Calculated properties

| Formula | Space group | System | Method | Remark | Calculated largest eigenvalue gap in the neighborhood of the Fermi level [eV] | Calculated ε(lowest unoccupied) − ε(highest occupied) [eV] | experiment |
|---|---|---|---|---|---|---|---|
| demicheleite-(Cl) (BiSCl) | - | - | r²SCAN+rVV10 | - | 2.128 | 2.128 | band gap = 1.89 eV (experimental value quoted from Springer Materials) |
| 2H-SnS2 | P-3m1, No. 164 | Br dopant on a S site (BrS), 1 in 18 | rev-vdW-DF2 | - | 1.145 | 0.000 | undoped SnS2 (P-3m1): band gap = 2.34 eV (indirect absorption edge at 5-300 K) |
| WZ InAs | - | Y dopant on an In site (YIn), 1 in 18 | CAM-B3LYP | - | 2.695 | 2.695 | InAs (wurtzite, P63mc): band gap = 0.44 eV (nanostructure, 300 K, polarized photocurrent spectroscopy) |
| ordered Cd0.875Hg0.125S | P3m1, No. 156 | neutral missing Cd atom (VCd) (site 4 of 7), 48-atom cell | r²SCAN+rVV10 | doubtful: the moment doesn't fit the electron count, so bands are partly filled on this k-mesh | 0.774 | 0.000 | - |